Simulation summary

Compound	Symmetry	Case	Theory	Remark	Result	expt.
Ru4Co2MnNi	Amm2	-	DFT-r2SCAN	doubtful	mean density of states in a window of roughly ±0.2 eV centred on EF 0.926 states/eV per atom; spin polarization P close to the Fermi level 14.60 %; GH 113.7 GPa; VRH-averaged elastic modulus E 291.7 GPa; maximum spin magnetic moment on a single atom 3.228 μ_B; Hill-averaged Poisson ratio 0.282	-
monoclinic manganese tin selenide MnSnSe4	P2/m	spins up-up-down-down	rVV10	-	magnetic moment per atom 0.00 μB per atom	-
trigonal PbGe3C2	P3m1	-2.25% biaxial strain in the (11-20) plane	DFT (LDA)	-	calculated bandgap energy 0.00 eV	-
hexagonal Ta4CdC2As	P-6m2	-	SevenNet-0 (machine-learned potential)	-	softest optical mode frequency at q = 0 (negative if unstable) 39.56 cm^-1	-
cubic tungsten oxide WO3	Pm-3m	at 10 GPa	DFT-HSE06	-	calculated smallest valence-to-conduction band gap at the same k-point 2.907 eV	WO3 (P21/c) at ambient pressure: smallest direct gap 3.5 eV (direct optical gap, photoelectrochemical)
half-Heusler ZrPdPb	-	-	GW (G₀W₀@LDA)	-	calculated smallest valence-to-conduction band gap at the same k-point 1.326 eV	-
tetragonal AgSbS2	P4mm	-	GAM	without LO-TO splitting	top zone-centre optical mode 367 cm^-1	-
trigonal potassium ruthenium chloride K2RuCl6	P-3m1	-	PBEsol+DMFT	-	max. long-lived d moment (PM state) 1.726 μ_B; max. d-shell μ_inst 2.113 μ_B	-
trigonal barium titanium telluride BaTiTe3	P3m1	-	DFT-PBEsol	-	GH 15.76 GPa; VRH-averaged elastic modulus E 42.05 GPa; C11 63.51 GPa; C12 37.22 GPa; C13 31.23 GPa	-
cubic double perovskite Sr2AlNbO6	-	+3.6% uniaxial strain along [111]	DFT-PBEsol	-	me* 0.85 m_e	-
rhombohedral nickel platinum fluoride NiPtF6	R-3	-	DFT-r2SCAN	-	polycrystalline transverse sound velocity 2.243 km s⁻¹; θD from elastic constants 324.3 K	-
rhombohedral WNb intermetallic	R-3m	-	WC	-	mean density of states in a window of roughly ±0.2 eV centred on EF 1.179 states/eV per atom; ⟨vF⟩ 4.884 10⁵ m/s	-
Sc5InGaN7	R3m	-	DFT-r2SCAN	-	atomic volume 11.3 Å³/atom	-
cubic molybdenum oxide MoO2	Pa-3	+1.2% shear strain between [001] and [110]	DFT-PBEsol	-	mean density of states in a window of roughly ±0.4 eV centred on EF 0.487 states/eV per atom; spin polarization P close to the Fermi level 23.89 %; maximum spin magnetic moment on a single atom 1.676 μ_B; energy relative to the unstrained structure 0.570 meV/atom; stress in shear 1.486 GPa	-
monoclinic IrSbP	P2_1/c	+1.6% biaxial strain in the (001) plane, other dimensions held	mBJ	-	me* 0.45 m_e	-
tetragonal La2Rh4FeBi3 intermetallic	P-4m2	-	DFT-r2SCAN	not the ground state	atomic volume 22.1 Å³/atom	-
tetragonal Ca2ScSbO6	P4/mmm	-	DFT (LDA)	doubtful: it includes the strain energy of another functional's geometry	formation enthalpy -2.88 eV/atom	-
triclinic Y2Au2ZnHg2 intermetallic	P-1	P-1 order with 75% unlike pairs	DFT-r2SCAN	-	atomic volume 21.6 Å³/atom	-
cubic CrIr3 intermetallic	Pm-3m	-	BEEF-vdW	-	mean density of states in a window of roughly ±0.2 eV centred on EF 0.751 states/eV per atom; ⟨vF⟩ 5.442 10⁵ m/s; spin polarization P close to the Fermi level 43.23 %; GH 207.4 GPa; VRH-averaged elastic modulus E 503.5 GPa; C11 499.1 GPa	-
Ba2GaSe4	P21/c	-	DFT-PBEsol	-	atomic volume 29.7 Å³/atom	-
rhombohedral AgF2H	R-3m	-1% biaxial strain in the (0001) plane	DFT-PBEsol	doubtful	reciprocal of the direction-averaged inverse hole effective mass 5.496 m_e	-
hexagonal Ta2SiC	P6_3/mmc	-	PET-OMAD-S (machine-learned potential)	-	bulk modulus B0 213 GPa	-
tetragonal MnRu4Pb3 intermetallic	I4/mmm	-0.8% biaxial strain in the (001) plane	DFT-HSE06	-	mean density of states in a window of roughly ±0.4 eV centred on EF 0.366 states/eV per atom; maximum spin magnetic moment on a single atom 4.357 μ_B	-
orthorhombic ZnGeN2	-	-	DFT-r2SCAN	-	lattice constant a 5.453 Å; lattice constant b 6.434 Å; lattice parameter c 5.193 Å; density ρ 6.052 g/cm^3; mean distance to the closest neighbouring atom 1.900 Å; minimum first-shell coordination distance d_min of N 1.855 Å	a = 5.467, b = 6.446, c = 5.191 Å (powder XRD, on the paper's own axes)